Computed values

## γ-TeO2 [P212121], (010) surface, 5.1 Å film
GGA-PBEsol results
ionization potential (IP): 5.9 eV

## PbSnSTe [R3m], (11-20) surface, 8.8 Å film
GGA-PBE results
ionization potential (IP): 4.6 eV

## chalcopyrite AgGaS2 [I-42d], (1 1 0) face, 8.2 Å film
r²SCAN+D4 results
ionization potential (IP): 6.2 eV

## rutile HfO2, (0 0 1) face, 8.0 Å film
r²SCAN results
ionization potential (IP): 5.5 eV

## Pb3SSeTe [P3m1], (11-20) face, 10.9 Å film
PW91 results
ionization potential (IP): 4.6 eV

## Pb7S6Se [C2/m], (1 1 0) face, 8.3 Å film
GGA-PBEsol results
ionization potential (IP): 4.7 eV

## BiSb3Te6 [Cm], 2D sheet, 2 layers
PBE+D3(BJ) results
ionization potential (IP): 4.7 eV

## orthorhombic ZnGeN2, (1 0 0) face, 5.4 Å film
HSE06@PBE results
ionization potential (IP): 6.6 eV

## MgSnCS [R3m], (11-20) surface, 5.7 Å film
DFT-LDA results
ionization potential (IP): 3.7 eV

## PbSn4Te5 [I4/mmm], (110) surface, 12.9 Å film
RPBE results
ionization potential (IP): 4.2 eV

## InGaAlN3 [P2_1], (1 0 0) face, 9.8 Å film
GGA-PBEsol results
ionization potential (IP): 5.5 eV

## ordered Sn0.5Ge0.5Se2, 2D sheet
r²SCAN results
ionization potential (IP): 6.0 eV

## 3R-CuInO2, (11-20) face, 6.6 Å film
GGA-PBEsol results
ionization potential (IP): 4.8 eV

## wurtzite AlN [P63mc], (10-10) surface, 8.1 Å film
HSEsol results
ionization potential (IP): 6.5 eV
experiment: AlN (P63mc): ionisation energy 9.5 eV (air-exposed epitaxial film, unchanged after sputter and anneal, synchrotron ARUPS)

## N-melilite La2Si3N4O3, (1 0 0) face, 11.7 Å film
GGA-PBEsol results
ionization potential (IP): 4.1 eV

## orthorhombic NaO4Cl [Cmcm], (001) surface, 3.6 Å film
PW91 results
ionization potential (IP): 7.1 eV

## GaAlNP [P3m1], (11-20) surface, 8.6 Å film
HSE results
ionization potential (IP): 5.4 eV

## H2CdO2, sheet
DFT-LDA results
ionization potential (IP): 4.6 eV

## Sr2HfO4 [Pbam], (0 1 0) face, 15.5 Å film
PBE0@PBE results
ionization potential (IP): 5.9 eV

## ordered Si0.5Ge0.25Sn0.25 [R3m], (11-20) face, 6.2 Å film, hydrogen-capped
DFT-LDA results
ionization potential (IP): 4.8 eV

## As2Sb2SeTe5, 2D sheet
GGA-PBEsol results
remark: doubtful
ionization potential (IP): 4.8 eV

## β-Si3N4 [P63/m], (0001) surface, 5.9 Å film
r²SCAN results
ionization potential (IP): 6.4 eV

## BiSbS3 [R3m], 2D sheet, 1 layer
r²SCAN+D3(BJ) results
remark: doubtful
ionization potential (IP): 6.2 eV

## YVO4 [I4_1/amd], (1 1 0) face, 5.0 Å film
HSE results
ionization potential (IP): 8.6 eV

## ZnWO4, (001) surface slab, about 7 Å thick
GGA-PBE results
ionization potential (IP): 7.6 eV

## fluorite SrF2 [Fm-3m], (110) surface, 10.0 Å film
DFT-LDA results
ionization potential (IP): 6.8 eV
experiment: SrF2 (Fm-3m): ionisation energy 10.96 eV (printed as work function, Fermi energy plus half the gap)

## Ga2AlP3 [I-4m2], (1 0 0) face, 5.8 Å film
GGA-PBEsol results
ionization potential (IP): 5.5 eV

## CaZn2P2 [P-3m1], (11-20) face, 8.0 Å film
GGA-PBEsol results
ionization potential (IP): 4.2 eV
experiment: CaZn2P2 (P-3m1): ionisation energy 5 eV (powder, photoelectron yield spectroscopy)

## Li4AgCuSb2 [R3m], (11-20) face, 11.5 Å film
PBE0+D3(BJ)-ATM results
ionization potential (IP): 4.1 eV

## 1T-PtSe2 [P-3m1], sheet, 2 layers
r²SCAN results
ionization potential (IP): 5.0 eV

## Sn2Ge2H, sheet, with F for the outermost H
r²SCAN+rVV10 results
ionization potential (IP): 7.5 eV

## HfSnO4 [Pnc2], (0 1 0) face, 4.9 Å film
GGA-PBE results
ionization potential (IP): 7.6 eV